MgGeO3 (magnesium metagermanate) (C2/m) by PBE → cell volume per atom 11.4 A^3/atom; vs measured: MgGeO3 (C2/c): volume 10.88 Å³/atom (293 K, diffraction)
PdNaCsI2Br4 (I-4m2) by r2SCAN → cell volume per atom 34.8 A^3/atom
rocksalt lead(II) telluride by PBE → cell volume per atom 35.2 A^3/atom; vs measured: volume 33.90 Å³/atom (diffraction)
Y2AlSi2 (Immm) by MACE-MPA-0 (machine-learned potential) → cell volume per atom 20.4 A^3/atom; vs measured: volume 20.17 Å³/atom (diffraction)
Ni2RuSi6 (Immm) by PBEsol → cell volume per atom 13.5 A^3/atom
Al2Ni (C2/m) by PBEsol → cell volume per atom 13.2 A^3/atom
Ni (nickel) by MACE-MPA-0 (machine-learned potential) → cell volume per atom 10.9 A^3/atom; vs measured: volume 10.94 Å³/atom (293 K, diffraction)
SnHfS2Se2 (Pm) by PBE+D3(BJ) → cell volume per atom 23.9 A^3/atom
GeSiCSn (R3m) by r2SCAN → cell volume per atom 18.5 A^3/atom
Pt3Pd2La (Cmmm) by PET-OMat-S (machine-learned potential) → cell volume per atom 18.9 A^3/atom
Sc2Te3 (scandium(III) telluride) (R-3m) by MACE-MPA-0+D3(BJ) (machine-learned potential) → cell volume per atom 28.2 A^3/atom; vs measured: Sc2Te3 (Fddd): volume 29.41 Å³/atom (298 K, diffraction)
ordered CuBr0.25Cl0.75 (P-43m) by r2SCAN → cell volume per atom 20.0 A^3/atom
Ti3CN2 (C2/m) by PET-OMat-S (machine-learned potential) → cell volume per atom 9.8 A^3/atom
ZrNiAl-type AlPdY by PBE → cell volume per atom 20.1 A^3/atom
FeCo (P-6m2) by PBEsol → cell volume per atom 9.8 A^3/atom; vs measured: FeCo (Pm-3m): volume 11.66 Å³/atom (diffraction)
In3AgNa2S6 (C2/m) by PET-OMAD-S+D3(BJ) (machine-learned potential) → cell volume per atom 19.3 A^3/atom
Hf5ZrN6 (C2/m) by PBEsol → cell volume per atom 11.5 A^3/atom
antiperovskite Ca3NBi (Pm-3m) by PBEsol → cell volume per atom 22.8 A^3/atom; vs measured: volume 23.36 Å³/atom (diffraction)
KPb2 (Fd-3m) by PBEsol (remark: doubtful: the k-mesh, or the interpolation on it, may be too coarse) → cell volume per atom 33.9 A^3/atom; vs measured: KPb2 (P63/mmc): volume 34.44 Å³/atom (diffraction)
AgCd (Pm-3m) by PBEsol → cell volume per atom 18.2 A^3/atom; vs measured: volume 18.46 Å³/atom (diffraction)
Al2InP3 (P3m1) by PBE → cell volume per atom 22.6 A^3/atom
SnMg2GeN4 (Pc) by PBEsol → cell volume per atom 12.8 A^3/atom
Zn2HgCd2Se3S2 (Cm) by PBE → cell volume per atom 25.8 A^3/atom
AlSc2YN4 (R3m) by LDA → cell volume per atom 10.9 A^3/atom